Computed values

Within DFT-r2SCAN, hexagonal WSi2 (P6222) is found to have a volume of 13.3 Å³/atom. In the lab, WSi2 (I4/mmm) shows a volume of 13.48 Å³/atom (diffraction).

the strontium copper zinc phosphide Sr₁₇Cu₁₈ZnP₁₈ (C2) was studied in DFT-HSE06, where its density equals 4.83 g/cm³ and its energy above competing phases equals 28 meV/atom.

the ruthenium titanium germanide Ru₂TiGe (Fm3̄m) was studied in r2SCAN+rVV10, where its volume equals 13.7 Å³/atom.

The point defect Nbᵢ in lithium tantalum niobium oxide Li₂TaNbO₆ (R3) was studied in r2SCAN, against HSE06's band edges, where its defect's donor level, below the conduction-band bottom equals 0.74 eV, its defect's acceptor level, above the valence-band top equals 4.36 eV and its defect's deepest level, from the nearer band edge equals 1.44 eV.

Fe3Ni8 (C2/m) was studied in r2SCAN, from the Fermi surface, where its mean plasma frequency equals 5.76 eV.

Within DFT-HSE06, LiIn₂PSe₂ (Cc) is found to have a net magnetic moment of 0.00 μB/atom.

Within r2SCAN+U, the calcium manganese fluoride Ca₂MnF₆ (P4₂/mnm) is found to have a computed band gap of 4.26 eV.

Ho6CoTe2 (Amm2) was studied in DFT-r2SCAN (remark: 4f levels left out), where its computed band gap equals 0.00 eV.

Li₄Sr₃Si₂N₆ (C2/m) was studied in DFT-HSE06, where its computed least direct gap equals 3.24 eV and its computed band gap with spin-orbit coupling equals 3.22 eV.

Within a hybrid's calculation of manganese's light (HSE06 ΔSCF on r2SCAN+U's structure, scaled to measurement), double perovskite Ca₃TeO₆ is found to have an energy of Mn²⁺'s emission of 2.201 eV.

The (101̄7) surface of lanthanum carbide La₂C (R3̄m) was studied in r2SCAN+rVV10, where its surface energy equals 0.81 J/m2.

Within r2SCAN+rVV10, the (101) surface of Sr3NiZn2 (Pnma) (no spin) is found to have a work function of 2.49 eV.